Calculated properties

We ran r²SCAN+rVV10 on CdTe3 in C2/c and found that its cell volume per atom is 32 Å³/atom. We ran DFT-r2SCAN on YMgGe in P-62m and found that its cell volume per atom is 22 Å³/atom. We ran r²SCAN+rVV10 on ordered Rb0.5Na0.5SnSb in P3m1 and found that its cell volume per atom is 35 Å³/atom. When magnesium dihydride in P-3m1 is calculated with r²SCAN+rVV10, the cell volume per atom is 11 Å³/atom. As measured, MgH2 (P42/mnm) has a volume of 10.27 Å³/atom (diffraction). When CsSiI3 in R3m is calculated with r²SCAN+rVV10, the cell volume per atom is 41 Å³/atom. When ordered Na2PdTe0.25S1.75 in Pm is calculated with rev-vdW-DF2, the cell volume per atom is 21 Å³/atom. When Rb2ZnSnTe4 in C2/c is calculated with r²SCAN+rVV10, the cell volume per atom is 38 Å³/atom. We ran DFT-r2SCAN on Nb5Mo3 in Im-3m and found that its cell volume per atom is 17 Å³/atom.